First-principles data

r2SCAN+rVV10 predicts that Sc$_3$CSb (Pm$\bar{3}$m) has a calculated band gap E$_g$ of 0.00 eV.
r2SCAN+rVV10 gives the (310) surface of Mg$_2$HgTe$_3$ (Cmc2$_1$) a surface formation energy of 0.35 J m-2.
r2SCAN+rVV10 predicts that Y5Ru4Te5 (P4/n) has a volume per atom of 22.9 Å³ per atom.
r2SCAN predicts that the (10-12) surface of LiIrAsP (P63mc) has a surface formation energy of 0.99 J m-2.
r2SCAN gives VMnSi$_4$ (P6$_4$22) a theoretical density of 5.13 g cm⁻³, an energy above the convex hull of competing phases of 14 meV/atom and a cohesive energy E$_c$ of 4.76 eV atom⁻¹.
r2SCAN gives dicalcium aluminate (Ima2) a modulus of elasticity in shear of 85 GPa and an elastic modulus of 217 GPa.
r2SCAN+rVV10 gives Cs$_4$Ta$_2$S$_{11}$ (Pca2$_1$) a modulus of elasticity in shear of 9 GPa and an elastic modulus of 23 GPa.
r2SCAN predicts that Ba$_2$Nb$_5$O$_9$ (P4/mmm) has a volume per atom of 13.4 Å³ per atom. Experiment gives it a volume of 13.29 Å³/atom (diffraction).
r2SCAN+rVV10 gives AgAlI$_4$ (Pnma) a compression modulus of 12 GPa.
r2SCAN gives ZnGe$_2$S$_3$ (Amm2) a total magnetic moment per atom of 0.00 μB/atom.
r2SCAN+U predicts that V$_2$Mo$_3$O$_{12}$ (P1) has a largest atom-resolved magnetic moment of 0.96 μ_B, a saturation magnetization of 0.00 T and an E(lowest non-FM order) − E(FM) of -9.2 meV per magnetic atom.
r2SCAN predicts that the (001) surface of MnFe$_5$Al$_6$ (Cmmm) has a surface formation energy of 2.40 J m-2.